Calculated properties

PBE gives a film, in (100) orientation, of TiHfO₄ (thickness: approx. 12 Å, indexing: ordered cell, substitution: Te for outermost O) an electron affinity of 4.60 eV.

HSE06 predicts that a 2D slab of Sn₂SSe (remark: doubtful: the step to a band edge, which was taken from another method's bands, may not hold here) has an electron affinity of 2.99 eV.

r²SCAN gives a film, in (100) orientation, of HfO₂ (roughly 8 Å in thickness, outermost O sites occupied by Se) an electron affinity of 4.81 eV.

rev-vdW-DF2 gives a 2D slab of alpha-SnSe (3 monolayers) an electron affinity of 3.83 eV. In experiments on SnSe (orthorhombic (GeS-type, Pnma)), the electron affinity is 4.03 eV ((100) face, photoemission plus optical absorption).

rev-vdW-DF2 predicts that a sheet of PbBr2 in Cmce (1 layer) has an electron affinity of 4.41 eV.

WC gives a (110)-oriented surface of zinc blende SiGe in F4̄3m, #216 (hydrogen-terminated film, 21.8 Å thick) an electron affinity of 3.60 eV.

PBEsol gives a film, in (001) orientation, of ScN (roughly 14 Å in thickness, outermost Sc sites occupied by Al) an electron affinity of 5.22 eV.

revPBE gives a (110)-oriented surface of Pb₂SSe in P4/mmm, #123 (d_slab = 12.2 Å) an electron affinity of 3.10 eV.

HSE06@PBE gives a (110)-oriented surface of rock salt SrS in Fm3̄m, #225 (d_slab = 12.7 Å) an electron affinity of 1.70 eV.

PBE+D3(BJ) gives a 2D slab of Mg₂BrCl₃ in C2/m, #12 (2 monolayers) an electron affinity of 2.38 eV.

HSE06@PBE predicts that a (112̄0)-oriented surface of GeSiC₂ in R3m, #160 (hydrogen-terminated film, 7.9 Å thick) has an electron affinity of 2.29 eV.

HSE06@PBE gives the (10-10) surface of Ge3Si in P63mc (13.6 Å film, hydrogen-capped) an electron affinity of 3.36 eV.

r²SCAN+rVV10 predicts that a (112̄0)-oriented surface of Al₃Ga₂P₄As in R3m, #160 (d_slab = 3.9 Å) has an electron affinity of 3.72 eV.

PBE0@PBE predicts that a 2D slab of MoTe₂ has an electron affinity of 3.15 eV.

revPBE gives the (110) surface of zinc-blende GaP in F-43m (7.7 Å film) an electron affinity of 3.94 eV. When the (110) surface of GaP (F-43m) is measured, the electron affinity is 3.74 eV ((110) face, photoemission ionisation energy less the band gap).

r²SCAN predicts that a (112̄0)-oriented surface of Ga₃PAsSb in P3m1, #156 (d_slab = 6.0 Å) has an electron affinity of 4.84 eV.

PBE predicts that a (112̄0)-oriented surface of InGa₂Sb₂Bi in P3m1, #156 (d_slab = 8.9 Å) has an electron affinity of 3.69 eV.

rSCAN predicts that a film, in (0001) orientation, of SiO₂ (roughly 7 Å in thickness, outermost O sites occupied by Se) has an electron affinity of 4.00 eV.

PBEsol+D3(BJ) predicts that the (11-20) surface of wurtzite InP in P63mc (8.4 Å film) has an electron affinity of 3.95 eV. In experiments on InP (cubic, F-43m), the electron affinity is 4.4 eV.

PBEsol predicts that a film, in (100) orientation, of NaHS (thickness: approx. 11 Å, indexing: ordered cell, substitution: Li for outermost Na) has an electron affinity of 2.69 eV.

PBEsol predicts that the (11-20) surface of HfSiC2 in R3m (6.6 Å film) has an electron affinity of 2.99 eV.

r²SCAN gives a (11-20) film of KYF4 (about 8 Å thick (on the ordered crystal's own axes)) an electron affinity of 0.76 eV.

rev-vdW-DF2 predicts that a (001)-oriented surface of β-RuP₄ in P1̄, #2 (d_slab = 11.7 Å) has an electron affinity of 4.95 eV.

LAK predicts that a (111)-oriented surface of cubic diamond (C) (hydrogen-terminated film, 4.1 Å thick) has an electron affinity of 0.74 eV.

HSE06@PBE predicts that a (112̄0)-oriented surface of NaCsCl₂ in R3̄m, #166 (d_slab = 8.9 Å) has an electron affinity of 1.20 eV.

PBEsol gives a (001)-oriented surface of trirutile Ta₂MgO₆ (d_slab = 9.2 Å) an electron affinity of 4.99 eV.

PBE0@PBE predicts that a (100)-oriented surface of PbFCl-type SrFBr (d_slab = 4.2 Å) has an electron affinity of 1.69 eV.

PBE gives a 2D slab of MoS₂ an electron affinity of 4.14 eV.

HSEsol predicts that a (110)-oriented surface of NaCl (d_slab = 9.9 Å) has an electron affinity of 1.63 eV. Experiment gives NaCl (Fm-3m) an electron affinity of 0.5 eV (single crystal, from Ag vacuum threshold minus Ag contact barrier, internal photoemission threshold).

PBE+D3(BJ) predicts that a (112̄0)-oriented surface of Zn₃BeS₃Se in P3m1, #156 (d_slab = 7.5 Å) has an electron affinity of 3.19 eV.

MS2 predicts that a (100)-oriented surface of NbScSi₂ in Pmn2₁, #31 (d_slab = 3.7 Å) has an electron affinity of 4.10 eV.

SCAN gives a film, in (110) orientation, of BaCl₂ (roughly 10 Å in thickness, outermost Ba sites occupied by Pb) an electron affinity of 3.29 eV.